Relaxed structures from a DFT study of Pt on Ta's site in Ta3N5 (Cmcm)

They can include metastable forms and reference structures, such as a clean host or a free molecule. Learned potentials proposed many of the starting structures, and made any amorphous part.

A periodic cell (N50PtTa29, charge +1, net moment 2 μB), relaxed in DD-RSH-CAM:
80
Lattice="0 -10.2616 0 0 0 10.2984 -9.6807 -5.1308 0" pbc="T T T"
Ta -7.722 -11.631 0.594
Ta -3.866 -11.632 0.609
Ta -5.807 -6.5 0.609
Ta -1.953 -6.499 0.597
N -0.001 -7.099 0.744
Ta -9.678 -6.49 0.655
N -5.805 -12.243 0.762
N -7.748 -7.108 0.774
N -3.877 -7.111 0.759
N -1.934 -1.976 0.775
N -7.733 -9.783 1.217
N -3.868 -9.782 1.207
N -5.817 -4.651 1.209
N -1.954 -4.65 1.216
N -0.004 -9.768 1.264
Ta -0.01 -8.191 2.501
N -7.753 -12.689 2.573
Ta -7.733 -8.271 2.56
Ta -3.885 -8.257 2.566
N -5.806 -7.588 2.566
N -1.935 -7.549 2.57
Ta -5.82 -3.127 2.568
Ta -1.969 -3.14 2.563
N -3.879 -2.458 2.571
N -0.002 -2.44 2.584
N -7.761 -9.782 3.946
N -3.878 -9.791 3.92
N -5.804 -4.661 3.923
N -1.919 -4.649 3.946
N -0.005 -9.749 4.021
N -5.808 -12.247 4.373
N -7.738 -7.096 4.37
N -3.875 -7.122 4.374
N -0.002 -7.124 4.42
N -1.942 -1.961 4.373
Ta -7.736 -11.649 4.542
Ta -3.885 -11.641 4.524
Ta -9.676 -6.657 4.521
Ta -5.789 -6.511 4.527
Ta -1.939 -6.517 4.542
Pt -0.001 -8.835 5.723
Ta -7.728 -8.9 5.77
Ta -3.876 -8.917 5.757
Ta -5.808 -3.785 5.761
Ta -1.953 -3.767 5.774
N -7.714 -13.419 5.908
N -5.816 -8.287 5.917
N -1.963 -8.282 5.911
N -9.676 -8.219 5.904
N -3.86 -3.156 5.914
N -3.878 -10.756 6.359
N -7.73 -10.74 6.373
N -9.671 -5.56 6.362
N -5.792 -5.625 6.358
N -1.958 -5.607 6.372
N -9.676 -12.951 7.731
N -5.799 -12.958 7.714
Ta -7.732 -12.285 7.706
Ta -3.864 -12.275 7.723
N -7.753 -7.809 7.729
N -3.874 -7.83 7.713
Ta -1.922 -7.154 7.707
Ta -5.788 -7.146 7.724
N -1.919 -2.677 7.725
Ta -9.667 -7.141 7.802
N -7.74 -10.737 9.078
N -3.867 -10.744 9.078
N -9.676 -5.605 9.112
N -5.803 -5.614 9.076
N -1.931 -5.606 9.076
N -7.741 -13.408 9.531
N -9.679 -8.269 9.547
N -5.809 -8.285 9.531
N -1.935 -8.277 9.529
N -3.868 -3.155 9.53
Ta -7.739 -8.891 9.682
Ta -3.876 -8.89 9.672
Ta -0.002 -8.873 9.654
Ta -5.808 -3.761 9.672
Ta -1.946 -3.762 9.682

A periodic cell (N50PtTa29, net moment 1 μB), relaxed in DD-RSH-CAM:
80
Lattice="0 -10.2616 0 0 0 10.2984 -9.6807 -5.1308 0" pbc="T T T"
Ta -7.722 -11.619 0.592
Ta -3.863 -11.635 0.607
Ta -9.677 -6.499 0.647
Ta -5.808 -6.508 0.609
Ta -1.948 -6.495 0.597
N -9.679 -12.223 0.745
N -5.803 -12.243 0.763
N -7.746 -7.109 0.77
N -3.876 -7.114 0.761
N -1.935 -1.975 0.773
N -7.748 -9.785 1.217
N -3.872 -9.785 1.21
N -5.812 -4.655 1.209
N -1.938 -4.654 1.212
N -0.002 -9.766 1.265
Ta -0.009 -8.198 2.504
N -7.75 -12.696 2.577
Ta -7.759 -8.266 2.564
Ta -3.889 -8.259 2.564
N -5.81 -7.587 2.566
N -1.935 -7.558 2.572
Ta -5.813 -3.127 2.566
Ta -1.943 -3.132 2.566
N -3.872 -2.458 2.569
N 0 -2.451 2.572
N -7.752 -9.795 3.942
N -3.869 -9.802 3.92
N -5.805 -4.667 3.922
N -1.923 -4.662 3.94
N -0.004 -9.732 4.014
N -5.801 -12.255 4.371
N -7.744 -7.115 4.375
N -3.882 -7.128 4.372
N -0.003 -7.118 4.425
N -1.932 -1.983 4.375
Ta -7.725 -11.656 4.54
Ta -3.867 -11.655 4.524
Ta -5.805 -6.517 4.523
Ta -1.951 -6.521 4.542
Ta -9.673 -6.603 4.637
Pt -0.002 -8.81 5.711
Ta -7.722 -8.912 5.772
Ta -3.873 -8.925 5.752
Ta -5.807 -3.793 5.764
Ta -1.951 -3.781 5.772
N -7.709 -13.435 5.911
N -9.674 -8.28 5.907
N -5.809 -8.294 5.915
N -1.97 -8.295 5.918
N -3.862 -3.167 5.908
N -7.713 -10.756 6.373
N -3.879 -10.765 6.356
N -9.672 -5.631 6.378
N -5.794 -5.634 6.357
N -1.97 -5.623 6.374
N -5.794 -12.971 7.714
N -9.676 -12.943 7.732
Ta -7.73 -12.298 7.704
Ta -3.854 -12.283 7.72
N -7.743 -7.839 7.731
N -3.879 -7.843 7.722
Ta -5.799 -7.154 7.723
Ta -1.925 -7.167 7.708
Ta -9.671 -7.077 7.717
N -1.925 -2.694 7.72
N -7.739 -10.742 9.075
N -3.866 -10.748 9.074
N -9.677 -5.599 9.115
N -5.803 -5.616 9.075
N -1.931 -5.609 9.076
N -7.738 -13.416 9.531
N -5.809 -8.285 9.538
N -1.935 -8.284 9.532
N -3.865 -3.154 9.532
N -9.679 -8.262 9.553
Ta -7.759 -8.882 9.663
Ta -3.878 -8.893 9.669
Ta -0.001 -8.878 9.659
Ta -5.806 -3.763 9.673
Ta -1.926 -3.753 9.668

A periodic cell (N50PtTa29, charge -1), relaxed in DD-RSH-CAM:
80
Lattice="0 -10.2616 0 0 0 10.2984 -9.6807 -5.1308 0" pbc="T T T"
Ta -7.746 -11.63 0.608
Ta -3.866 -11.638 0.612
Ta -9.678 -6.502 0.634
Ta -5.809 -6.509 0.615
Ta -1.928 -6.499 0.608
N -0.002 -7.106 0.745
N -5.81 -12.243 0.763
N -7.747 -7.107 0.767
N -3.873 -7.111 0.761
N -1.939 -1.976 0.769
N -7.759 -9.786 1.218
N -3.874 -9.785 1.212
N -0.007 -9.775 1.241
N -5.814 -4.654 1.214
N -1.927 -4.652 1.218
N -7.752 -12.681 2.579
Ta -7.774 -8.259 2.575
Ta -3.89 -8.25 2.564
Ta -0.017 -8.256 2.587
N -5.818 -7.582 2.563
N -1.939 -7.551 2.575
Ta -5.822 -3.118 2.571
Ta -1.936 -3.125 2.577
N -3.872 -2.451 2.57
N -0.005 -2.445 2.565
N -7.758 -9.791 3.937
N -3.878 -9.795 3.917
N -0.005 -9.744 3.928
N -5.804 -4.662 3.921
N -1.927 -4.661 3.937
N -5.793 -12.247 4.367
N -7.753 -7.104 4.373
N -3.892 -7.119 4.364
N -0.004 -7.092 4.443
N -1.926 -1.977 4.379
Ta -7.723 -11.655 4.545
Ta -3.855 -11.65 4.526
Ta -5.819 -6.513 4.528
Ta -9.674 -6.453 4.598
Ta -1.957 -6.521 4.551
Ta -3.88 -8.917 5.744
Ta -7.746 -8.896 5.762
Pt -0.002 -8.78 5.759
Ta -5.803 -3.784 5.758
Ta -1.927 -3.76 5.763
N -7.685 -13.431 5.901
N -9.672 -8.285 5.914
N -5.818 -8.28 5.913
N -1.995 -8.296 5.916
N -3.853 -3.149 5.909
N -3.875 -10.756 6.36
N -7.701 -10.746 6.372
N -9.672 -5.613 6.391
N -5.789 -5.625 6.36
N -1.973 -5.612 6.372
N -5.785 -12.964 7.723
N -9.673 -12.933 7.715
Ta -7.72 -12.291 7.696
Ta -3.849 -12.279 7.717
N -7.739 -7.837 7.736
N -3.886 -7.836 7.731
Ta -1.932 -7.162 7.697
Ta -9.668 -7.086 7.701
Ta -5.8 -7.15 7.722
N -1.925 -2.693 7.728
N -7.741 -10.744 9.074
N -3.865 -10.744 9.077
N -9.674 -5.601 9.104
N -5.806 -5.614 9.077
N -1.934 -5.613 9.073
N -7.738 -13.417 9.524
N -5.81 -8.286 9.542
N -1.934 -8.284 9.524
N -3.863 -3.156 9.535
N 0.001 -3.14 9.544
Ta -9.68 -14.014 9.675
Ta -7.76 -8.889 9.665
Ta -3.878 -8.888 9.671
Ta -5.807 -3.76 9.676
Ta -1.926 -3.763 9.67

A periodic cell (N50PtTa29, charge -3), relaxed in DD-RSH-CAM with forces of up to 0.11 eV/Å left:
80
Lattice="0 -10.2616 0 0 0 10.2984 -9.6807 -5.1308 0" pbc="T T T"
Ta -3.855 -11.628 0.645
Ta -9.679 -6.487 0.571
Ta -5.813 -6.496 0.636
Ta -1.941 -6.484 0.611
Ta -7.749 -11.642 0.674
N -5.798 -12.227 0.784
N -7.756 -7.097 0.801
N -3.886 -7.099 0.778
N -0.023 -7.092 0.762
N -1.924 -1.945 0.797
N -9.563 -14.9 1.133
N -3.89 -9.774 1.242
N -5.789 -4.647 1.241
N -1.938 -4.64 1.227
N -7.76 -9.786 1.256
N -7.741 -12.731 2.552
Ta -7.785 -8.264 2.597
Ta -3.9 -8.25 2.588
Ta -0.076 -8.322 2.564
N -5.811 -7.568 2.583
N -1.96 -7.539 2.583
Ta -1.954 -3.154 2.599
Ta -5.835 -3.122 2.586
N -0.019 -2.519 2.574
N -3.874 -2.432 2.582
N -0.486 -9.952 3.601
N -3.9 -9.774 3.948
N -7.745 -9.81 3.959
N -1.924 -4.688 3.952
N -5.816 -4.638 3.965
N -7.753 -7.096 4.343
N -9.642 -12.325 4.371
N -5.808 -12.237 4.389
N -3.89 -7.092 4.381
N -1.973 -2.015 4.41
Ta -5.837 -6.498 4.544
Ta -0.046 -1.34 4.498
Ta -7.742 -11.673 4.622
Ta -3.876 -11.617 4.558
Ta -1.938 -6.579 4.605
Pt -9.23 -14.219 5.225
Ta -7.754 -8.894 5.76
Ta -3.865 -8.845 5.796
Ta -1.928 -3.766 5.758
Ta -5.798 -3.748 5.816
N -5.825 -8.243 5.914
N -0.002 -3.208 5.894
N -3.871 -3.144 5.944
N -2.045 -8.178 5.979
N -7.65 -13.317 6.082
N -9.364 -5.688 6.28
N -7.73 -10.708 6.41
N -3.853 -10.73 6.382
N -5.805 -5.607 6.389
N -1.93 -5.595 6.399
Ta -9.628 -7.05 7.637
Ta -3.839 -12.25 7.74
N -7.738 -7.842 7.746
Ta -1.903 -7.163 7.689
Ta -5.817 -7.135 7.738
N -1.913 -2.66 7.725
N -5.751 -12.948 7.794
Ta -7.76 -12.253 7.798
N -3.937 -7.85 7.783
N -9.677 -12.706 7.959
N -0.054 -0.451 9.041
N -7.703 -10.714 9.137
N -3.877 -10.726 9.104
N -5.808 -5.597 9.1
N -1.985 -5.585 9.102
N -9.672 -8.258 9.543
N -1.971 -8.291 9.55
N -7.71 -13.41 9.576
Ta -0.019 -8.836 9.627
N -5.837 -8.259 9.579
N -3.839 -3.127 9.574
Ta -7.766 -8.879 9.708
Ta -3.901 -8.872 9.687
Ta -5.788 -3.736 9.686
Ta -1.918 -3.749 9.669

A periodic cell (N50PtTa29, charge -2, net moment 1 μB), relaxed in DD-RSH-CAM with forces of up to 0.17 eV/Å left:
80
Lattice="0 -10.2616 0 0 0 10.2984 -9.6807 -5.1308 0" pbc="T T T"
Ta -7.737 -11.625 0.617
Ta -3.859 -11.63 0.63
Ta -9.676 -6.486 0.613
Ta -5.812 -6.501 0.631
Ta -1.933 -6.495 0.617
N -5.802 -12.235 0.778
N -7.751 -7.096 0.782
N -3.879 -7.104 0.775
N -0.001 -7.088 0.75
N -1.931 -1.963 0.785
N -9.671 -14.893 1.188
N -7.756 -9.783 1.232
N -3.885 -9.778 1.231
N -1.933 -4.65 1.231
N -5.799 -4.647 1.229
N -7.742 -12.687 2.585
Ta -7.78 -8.264 2.585
Ta -3.892 -8.244 2.577
Ta -0.015 -8.248 2.571
N -5.818 -7.573 2.575
N -1.943 -7.552 2.584
Ta -5.815 -3.112 2.583
Ta -1.93 -3.132 2.586
N -0.004 -2.49 2.563
N -3.865 -2.438 2.579
N -0.033 -9.846 3.732
N -3.873 -9.782 3.936
N -5.807 -4.649 3.938
N -7.754 -9.797 3.951
N -1.928 -4.669 3.95
N -5.785 -12.232 4.372
N -7.755 -7.098 4.378
N -3.898 -7.101 4.371
N 0 -7.128 4.423
N -1.927 -1.98 4.387
Ta -3.849 -11.633 4.541
Ta -5.828 -6.5 4.543
Ta -7.724 -11.671 4.575
Ta -1.956 -6.54 4.579
Ta -9.677 -6.443 4.574
Pt -9.671 -14.018 5.632
Ta -7.753 -8.902 5.766
Ta -3.888 -8.887 5.771
Ta -5.79 -3.757 5.78
Ta -1.922 -3.766 5.761
N -7.646 -13.371 5.941
N -9.674 -8.327 5.925
N -5.824 -8.263 5.921
N -2.035 -8.236 5.949
N -3.849 -3.137 5.922
N -7.708 -10.735 6.391
N -3.869 -10.744 6.375
N -9.662 -5.655 6.375
N -5.802 -5.613 6.376
N -1.963 -5.604 6.391
Ta -7.736 -12.288 7.715
Ta -3.849 -12.269 7.729
N -7.741 -7.838 7.749
Ta -1.916 -7.159 7.712
Ta -9.671 -7.098 7.7
Ta -5.808 -7.14 7.731
N -1.928 -2.695 7.741
N -5.766 -12.968 7.755
N -3.911 -7.84 7.761
N -9.674 -12.805 7.86
N -7.711 -10.734 9.093
N -3.869 -10.736 9.092
N -5.804 -5.606 9.091
N -1.962 -5.602 9.095
N -0.002 -0.466 9.082
N -7.72 -13.415 9.545
N -1.954 -8.287 9.543
N -9.68 -8.273 9.556
N -5.822 -8.271 9.565
N -3.854 -3.139 9.562
Ta -7.76 -8.884 9.679
Ta -3.89 -8.881 9.681
Ta -0.004 -8.862 9.651
Ta -5.797 -3.753 9.684
Ta -1.928 -3.757 9.681

A periodic cell (N50PtTa29, charge +1), relaxed in DD-RSH-CAM with forces of up to 0.16 eV/Å left:
80
Lattice="0 -10.2616 0 0 0 10.2984 -9.6807 -5.1308 0" pbc="T T T"
Ta -7.725 -11.607 0.597
Ta -3.875 -11.625 0.601
Ta -5.807 -6.496 0.6
Ta -1.961 -6.479 0.603
Ta -0.003 -1.36 0.634
N -0.006 -7.076 0.741
N -5.811 -12.235 0.759
N -7.748 -7.1 0.763
N -3.881 -7.107 0.757
N -1.943 -1.966 0.765
N -7.741 -9.766 1.209
N -3.872 -9.775 1.204
N -5.821 -4.645 1.203
N -1.959 -4.634 1.205
N -0.005 -9.763 1.258
Ta -0.013 -8.185 2.464
N -7.753 -12.687 2.565
Ta -7.752 -8.252 2.552
Ta -3.887 -8.259 2.566
N -5.804 -7.574 2.567
N -1.945 -7.546 2.563
Ta -5.826 -3.126 2.562
Ta -1.961 -3.117 2.56
N -3.891 -2.445 2.568
N -0.005 -2.433 2.574
N -7.764 -9.78 3.935
N -3.872 -9.794 3.924
N -5.812 -4.663 3.923
N -1.924 -4.647 3.93
N -0.01 -9.755 3.999
N -5.83 -12.266 4.391
N -7.733 -7.112 4.377
N -3.864 -7.136 4.399
N -0.006 -7.134 4.388
N -1.958 -1.979 4.376
Ta -7.743 -11.635 4.523
Ta -3.886 -11.648 4.512
Ta -5.797 -6.516 4.513
Ta -1.942 -6.502 4.524
Ta -9.675 -6.652 4.608
Pt -0.006 -8.864 5.619
Ta -7.723 -8.909 5.773
Ta -3.882 -8.919 5.771
Ta -5.805 -3.786 5.765
Ta -1.961 -3.777 5.773
N -7.803 -13.406 5.926
N -5.795 -8.317 5.91
N -1.883 -8.269 5.919
N -3.887 -3.186 5.903
N 0.001 -3.142 5.896
N -9.676 -5.627 6.339
N -5.812 -5.63 6.349
N -3.887 -10.761 6.351
N -7.731 -10.746 6.366
N -1.968 -5.614 6.364
N -5.825 -12.966 7.686
Ta -7.757 -12.269 7.727
Ta -3.871 -12.276 7.72
N -7.744 -7.812 7.712
N -3.858 -7.835 7.688
Ta -9.676 -7.061 7.71
Ta -5.798 -7.144 7.721
Ta -1.909 -7.132 7.732
N -1.938 -2.675 7.704
N -0.001 -7.801 7.754
N -7.754 -10.724 9.076
N -3.877 -10.741 9.068
N -5.804 -5.609 9.067
N -1.925 -5.591 9.075
N -0.005 -0.455 9.101
N -7.744 -13.4 9.538
N -5.806 -8.274 9.52
N -1.943 -8.268 9.537
N -3.881 -3.143 9.518
N -0.004 -3.114 9.531
Ta -0.007 -8.864 9.642
Ta -7.761 -8.863 9.659
Ta -3.876 -8.886 9.669
Ta -5.819 -3.757 9.671
Ta -1.935 -3.733 9.665

A periodic cell (N50PtTa29, charge +1), relaxed in DD-RSH-CAM:
80
Lattice="0 -10.2616 0 0 0 10.2984 -9.6807 -5.1308 0" pbc="T T T"
Ta -7.725 -11.626 0.585
Ta -3.871 -11.625 0.603
Ta -5.812 -6.496 0.604
Ta -1.958 -6.495 0.591
N -0.005 -7.095 0.737
Ta -0.003 -1.354 0.65
N -5.811 -12.238 0.756
N -7.753 -7.102 0.766
N -3.881 -7.107 0.754
N -1.94 -1.97 0.767
N -7.739 -9.779 1.21
N -3.872 -9.777 1.203
N -5.823 -4.647 1.202
N -1.958 -4.647 1.208
N -0.009 -9.765 1.262
Ta -7.739 -8.267 2.547
Ta -0.015 -8.188 2.493
N -7.758 -12.686 2.572
Ta -3.888 -8.253 2.561
N -5.812 -7.583 2.558
N -1.94 -7.545 2.566
Ta -5.826 -3.123 2.562
Ta -1.973 -3.135 2.551
N -3.883 -2.453 2.562
N -0.006 -2.435 2.575
N -7.762 -9.777 3.94
N -3.883 -9.79 3.916
N -5.808 -4.658 3.918
N -1.927 -4.645 3.938
N -0.01 -9.745 4.008
N -5.814 -12.245 4.367
N -7.743 -7.09 4.362
N -3.88 -7.12 4.368
N -0.007 -7.117 4.412
N -1.947 -1.958 4.365
Ta -7.743 -11.647 4.532
Ta -3.889 -11.642 4.516
Ta -5.795 -6.509 4.521
Ta -1.943 -6.514 4.535
Ta 0.001 -1.525 4.517
Ta -3.885 -8.914 5.749
Pt -0.006 -8.832 5.713
Ta -7.733 -8.904 5.763
Ta -5.809 -3.784 5.755
Ta -1.957 -3.771 5.764
N -7.721 -13.417 5.9
N -5.823 -8.285 5.911
N -1.966 -8.281 5.903
N -3.863 -3.156 5.907
N 0 -3.087 5.896
N -3.884 -10.753 6.351
N -7.738 -10.739 6.37
N -9.677 -5.558 6.357
N -5.799 -5.623 6.352
N -1.96 -5.607 6.369
N -5.805 -12.956 7.707
Ta -7.738 -12.283 7.698
Ta -3.87 -12.271 7.716
N -7.757 -7.806 7.725
N -3.879 -7.826 7.709
N 0 -7.819 7.729
Ta -1.928 -7.152 7.701
Ta -5.794 -7.142 7.72
N -1.926 -2.672 7.718
Ta -9.674 -7.132 7.795
N -7.743 -10.733 9.072
N -3.872 -10.741 9.069
N -5.808 -5.609 9.069
N -1.937 -5.602 9.07
N 0 -0.469 9.104
N -7.745 -13.406 9.525
N -5.812 -8.281 9.526
N -1.94 -8.275 9.524
N -3.873 -3.149 9.524
N -0.003 -3.134 9.539
Ta -0.007 -8.867 9.645
Ta -7.745 -8.883 9.669
Ta -3.879 -8.888 9.666
Ta -5.815 -3.757 9.665
Ta -1.95 -3.756 9.67
